r²SCAN+rVV10 run on monoclinic In4Te2S in P2/m, No. 10 finished: theoretical density = 5.90 g cm⁻³, energy relative to competing phases = 28 meV per atom, atomization energy per atom = 3.09 eV/atom
Boltzmann equation in r²SCAN, with S's mass set to 79 run on orthorhombic palladium platinum sulfide (PdPtS2) in Pmmm, No. 47, temperature: 300, mass of: S, mass: 79.0 finished: coherence fraction κC/(κP + κC) at 300 K from r2SCAN BTE calculations with one element's mass modified = 0.00 %, four-phonon scattering fraction for heat-carrying modes at 300 K from the Boltzmann transport equation with r2SCAN and an altered atomic mass for one element = 8.0 %, phonon mean free path at 50% cumulative lattice thermal conductivity at 300 K (BTE, r2SCAN, one element's mass changed) = 141.1 nm, r2SCAN phonon thermal conductivity in the a direction at 300 K from Boltzmann transport theory with one element's mass artificially altered = 50.05 W m⁻¹ K⁻¹, κl,b (300 K, BTE, r2SCAN, mass substitution on one element) = 32.64 W m⁻¹ K⁻¹, lattice thermal conductivity along the c axis at 300 K (BTE, r2SCAN, one element's mass modified) = 28.88 W m⁻¹ K⁻¹
Boltzmann equation in PET-MAD, on a structure that the potential relaxed and DFT didn't run on orthorhombic zinc indium tin phosphide (ZnIn3SnP5) in C222, No. 21, temperature: 300 finished: proportion of heat-carrying phonon scattering due to 4-phonon interactions at 300 K (Peierls-Boltzmann equation, machine-learning force field) = 23.3 %, cutoff MFP giving half of the total lattice thermal conductivity at 300 K by the BTE with a machine-learned force field = 379.8 nm, κph(300 K) along a from Boltzmann transport with a machine-learned force field = 28.62 W m⁻¹ K⁻¹, κL along b at 300 K (BTE, MLIP) = 35.15 W m⁻¹ K⁻¹, c-axis phonon thermal conductivity κph at T = 300 K (Boltzmann transport equation, MLFF) = 36.13 W m⁻¹ K⁻¹
r²SCAN+rVV10, for the best-conducting or the mean polarisation run on tetragonal magnesium iridium gold antimonide (Mg2IrAuSb2) in P-4m2, No. 115 (remark: above a zero of ε1 at 2.17 eV that is too damped to count) finished: energy of the first plasmon for the polarisation of highest conductivity or averaged over polarisations = 15.62 eV
r2SCAN run on SiTeS in P3221 finished: heat of formation = -0.38 eV/atom
r²SCAN's bands fitted to HSE06's (with spin-orbit coupling) run on monoclinic copper silver phosphide (CuAgP4) in P21, No. 4, temperature: 600, bands: hse06, carriers: holes, doping: 19 finished: Eg used (HSE06+SOC) = 1.46 eV
isotropic Eliashberg theory in PBEsol run on tetragonal LuNi2B2C in I4/mmm, No. 139 finished: Tc (isotropic Migdal–Eliashberg) = 9.9 K; vs lab value: superconducting temperature 16.6 K
Boltzmann equation in r²SCAN, with Ba's mass set to 87.6 run on cubic barium aluminum tantalum oxide (Ba2AlTaO6) in Fm-3m, No. 225, temperature: 300, mass of: Ba, mass: 87.6 finished: coherence fraction κC/(κP + κC) at 300 K from r2SCAN BTE calculations with one element's mass modified = 5.12 %, four-phonon scattering fraction for heat-carrying modes at 300 K from the Boltzmann transport equation with r2SCAN and an altered atomic mass for one element = 4.0 %, phonon mean free path at 50% cumulative lattice thermal conductivity at 300 K (BTE, r2SCAN, one element's mass changed) = 33.6 nm, r2SCAN phonon thermal conductivity in the a direction at 300 K from Boltzmann transport theory with one element's mass artificially altered = 7.90 W m⁻¹ K⁻¹, κl,b (300 K, BTE, r2SCAN, mass substitution on one element) = 7.90 W m⁻¹ K⁻¹, lattice thermal conductivity along the c axis at 300 K (BTE, r2SCAN, one element's mass modified) = 7.90 W m⁻¹ K⁻¹
r²SCAN+rVV10 run on NaInSnP2 in R3m finished: theoretical density = 4.24 g cm⁻³, energy relative to competing phases = 12 meV per atom, atomization energy per atom = 3.23 eV/atom
r²SCANh run on orthorhombic copper gold scandium sulfide (CuAuSc2S4) in Pmc21, No. 26 finished: calculated electronic band gap = 2.18 eV
r²SCAN, with independent particles run on hexagonal niobium rhenium nitride (NbRe4N3) in P-6m2, No. 187 finished: film k at 365 nm = 3.06, film RI at 365 nm = 4.04
perturbation theory (r²SCAN) run on monoclinic ZnAs2, temperature: 900, bands: hse06, carriers: electrons, doping: 19 finished: ε∞ used in AMSET = 11.5